Calculated properties

Formula, Space group, Case, Method, Remark, Maximum zone-center phonon frequency (no LO-TO splitting) [cm⁻¹], measured
ordered In₀.₅Al₀.₅P, "P4̄m2, #115", pressurized to 1 GPa, GFN1-xTB (tight binding), without LO-TO splitting, 384, -
H₆IrKPb, "P3m1, #156", -, GGA-PBEsol, without LO-TO splitting, 2019, -
Hg2Zn3S3Se2, R3m, -, GGA-PBEsol, without LO-TO splitting, 315, -
GeSb2S2Te2, R3m, -, rVV10, without LO-TO splitting, 232, -
TlGaPBi, Cc, -, r²SCAN, without LO-TO splitting, 340, -
Ba6Bi3IBr2, C2/m, -, GGA-PBEsol, without LO-TO splitting, 105, -
AlPt₃Ta, "Cmcm, #63", lattice parameters set to TaAlRu₃ values, SevenNet-0 (machine-learned potential), without LO-TO splitting, 312, -
alpha-Bi₂Te₃, -, -, LDA, without LO-TO splitting, 141, "highest zone-centre phonon 134 cm⁻¹ (tetradymite, Raman spectroscopy)"
Zn2Hg3Te5, I-4m2, -, GGA-PBEsol, without LO-TO splitting, 179, -
B2 AlNi, -, strained +4.5% in shear between [001] and [110], HSE, without LO-TO splitting, 323, -
Ca2HfVN4, P2/m, -, MACE-MPA-0 (machine-learned potential), without LO-TO splitting, 657, -
ordered In₀.₄Al₀.₆N, "R3m, #160", "(0001) biaxial strain, ε = +2%", r2SCAN+D3(BJ), without LO-TO splitting, 838, -